First-principles data

Co-Pt-Ni compound Co2PtNi (Pmmm); PBEsol; a 2.580 Å; cell length b 3.585 Å; c lattice constant 5.082 Å
iron germanide Fe3Ge, (111) film, about 8 Å thick, with platinum in place of the outermost iron; PBE; net magnetization 0.89 Bohr magnetons per atom
In3P2As (P3m1), neutral indium interstitial (In_{i}), pure-element reservoirs, 24-atom supercell; rev-vdW-DF2 (remark: doubtful: it includes the strain energy of another functional's geometry); E_f 2.79 eV
SnSSe (P3m1); LDA; atomic volume 23.0 Å³ per atom
ordered Ga0.5Al1.5O3 (R3); vdW-DF-cx; calculated band gap 4.53 eV [observed: Ga0.5Al1.5O3 (alloy, R-3c): band gap 7.88 eV (film, XPS energy-loss onset)]
gamma-dicobalt silicate, neutral silicon vacancy defect (Vac_{Si}), cell size N_atoms = 28; PBE; density of electronic states g(E) within roughly 0.4 eV on either side of the Fermi level 0.386 states/eV per atom; spin polarization P close to the Fermi level -50.75 %; total magnetic moment per cell 12.01 μ_B; maximum spin magnetic moment on a single atom 2.512 μ_B
MoSi2-type FeAl2; PBEsol; a 2.971 Å; c lattice constant 8.479 Å [observed: a = 3.031, c = 8.496 Å (powder XRD)]
ordered AlTe0.25Se0.25S0.5 (P3m1), neutral sulfur antisite on the tellurium site (S_{Te}), pure-element reservoirs, 72-atom supercell; r2SCAN+rVV10 (remark: doubtful: it includes the strain energy of another functional's geometry); E_f -1.89 eV
MnBi (P63/mmc); PBEsol; density of electronic states g(E) within roughly 0.2 eV on either side of the Fermi level 0.471 states/eV per atom; mean Fermi velocity ⟨v_F⟩ 5.751 10⁵ m/s; spin polarization P close to the Fermi level 4.99 %; maximum spin magnetic moment on a single atom 3.492 μ_B [observed: ordered moment 3.95 μB (NiAs type, for Mn, neutron diffraction)]
GaS, sheet; HSE03; E_vac − E_CBM 3.50 eV
lithium beryllium lead germanide LiBe2PbGe (P4/nmm), germanium-site silicon (Si_{Ge}), 1 out of 6; PBE; density of electronic states g(E) within roughly 0.4 eV on either side of the Fermi level 0.185 states/eV per atom
chalcopyrite AgAlS2 (I-42d), As substituting for S, 1 in 16; PBE+D3; total magnetic moment per cell 1 μ_B; maximum spin magnetic moment on a single atom 0.441 μ_B
ordered Hf1.5Ti1.5CN2 (Cm), neutral carbon vacancy defect (Vac_{C}) (next to 4 Hf and 2 Ti), pure-element reservoirs, 36-atom supercell; MACE-MPA-0 (machine-learned potential); E_f 1.91 eV
β-Cr2N (P-31m), O substituting for N (site 1 of 2), 1 in 9; PBEsol+U; density of electronic states g(E) within roughly 0.4 eV on either side of the Fermi level 1.010 states/eV per atom
(100)-oriented manganese(II) selenite surface (Pnma), thickness t = 12.0 Å; MS2 (remark: not the ground state); E_vac − E_CBM 3.95 eV
(010)-oriented calcium dicarbide-II surface (C2/c), thickness t = 8.2 Å; HSE06@PBE; ionisation energy 6.20 eV